Computed values

potassium chromium oxide (K2Cr4O9) (P4_2/m); PBE+U; ΔEf -1.93 eV/atom
tin hafnium oxide (SnHfO3) (Pm-3m); PBE0@PBE; calculated band gap 3.39 eV
zinc-blende ZnS, -2.4% uniaxial deformation along [110], cell otherwise fixed; DFT-PBE; E_strain 4.602 meV/atom; longitudinal stress in uniaxial tension (+) or compression (−) -3.054 GPa
lead hafnium ruthenium oxide (Pb2HfRuO6) (Fm-3m), uniaxial strain ε = +1.5% along [110]; MACE-MPA-0 (machine-learned potential); mean atomic volume 13.6 Å^3/atom
1T-PtSe2 (P-3m1), +1.5% biaxial strain in the (0001) plane; optB88-vdW; mean atomic volume 21.9 Å^3/atom [experiment: unstrained PtSe2 (P-3m1): volume 20.18 Å³/atom (diffraction)]
L10 PdZn, uniaxial strain ε = +2% along [100]; DFT-r2SCAN; mean atomic volume 14.1 Å^3/atom [experiment: unstrained PdZn (P4/mmm): volume 14.06 Å³/atom (diffraction)]
intermetallic Sc2V2CoCu (P4/mmm); WC; DOS near EF (about ±0.2 eV) 0.785 states/eV per atom; spin polarization near the Fermi level 2.13 %; max. atomic spin moment ms 0.645 μ_B
LaLuO3 (P3m1), -0.8% uniaxial strain along [0001]; DFT-PBE; lowest optical phonon frequency at Γ (imaginary shown as negative) 95.10 cm⁻¹; mean electronic dielectric constant ε∞ 4.511
MgZn3S3Te (P3m1); MACE-MPA-0 (machine-learned potential); bulk elastic modulus 54 GPa
GaAl2N3 (P3m1); DFT (LDA); electron band mass 0.33 mₑ
tantalum tungsten molybdenum nitride (TaW2Mo3N6) (P3m1); PET-OMAD-S (machine-learned potential); mean atomic volume 11.8 Å^3/atom
CrTiSiN (R3m), -1% (0001) biaxial strain; DFT-PBEsol; DOS near EF (about ±0.2 eV) 0.952 states/eV per atom; ⟨vF⟩ 2.232 10⁵ m/s; spin polarization near the Fermi level -7.93 %; max. atomic spin moment ms 0.390 μ_B; E_strain 2.386 meV/atom; average in-plane stress (σxx + σyy)/2 (tensile > 0) -2.884 GPa
ruthenium germanide (RuGe2) (Cmce), +1% (001) biaxial strain; BLYP; calculated band gap 0.00 eV
manganese nickel silicide (Mn3Ni2Si) (Fd-3m), +0.5% (001) biaxial strain; DFT-PBEsol; magnetization M 1.80 μB per atom
KRb3Ni2O4 (Amm2), -2.4% biaxial strain in the (001) plane; DFT-r2SCAN; magnetization M 0.40 μB per atom
cadmium zinc tin oxide (CdZnSn2O6) (R3), -1.6% (0001) biaxial strain; DFT-PBE; mean atomic volume 12.5 Å^3/atom
TaVSe5 (Pm); DFT-PBEsol; unit-cell parameter a 6.814 Å; unit cell dimension b 3.857 Å; unit-cell parameter c 7.615 Å; crystal density 5.440 g cm⁻³; mean nearest-neighbor separation 2.392 Å; lattice angle β of the conventional cell 107.1 deg
Mn (Im-3m), P = 9 GPa; MEAM (force field); mean atomic volume 11.8 Å^3/atom [experiment: Mn (I-43m) at ambient pressure: volume 12.21 Å³/atom (298 K, diffraction)]
magnesium aluminum tin oxide (MgAl2SnO6) (R32), P = 4 GPa; SCAN; electron band mass 0.37 mₑ
rubidium potassium zinc fluoride (RbKZn2F6) (P4/mmm); SevenNet-l3i5 (machine-learned potential); bulk elastic modulus 70 GPa
manganese niobium oxide (MnNb2O6) (P4_2/mnm), uniaxial strain ε = -1.6% along [110]; DFT-PBEsol; magnetization M 0.56 μB per atom
3C-SiC (F-43m), +1.2% uniaxial strain along [110]; Tersoff (force field); E_strain 2.249 meV/atom; longitudinal stress in uniaxial tension (+) or compression (−) 5.947 GPa
intermetallic IrRhCo2 (P3m1); DFT-PBEsol (remark: doubtful: the average over energy may be far from the value at the Fermi level itself, and can even change the other way); DOS near EF (about ±0.2 eV) 1.057 states/eV per atom
wurtzite AlN (P6_3mc), uniaxial strain ε = -0.5% along [1-100]; PET-OMAD-S (machine-learned potential); mean atomic volume 10.4 Å^3/atom [experiment: unstrained AlN (P63mc): volume 10.43 Å³/atom (diffraction)]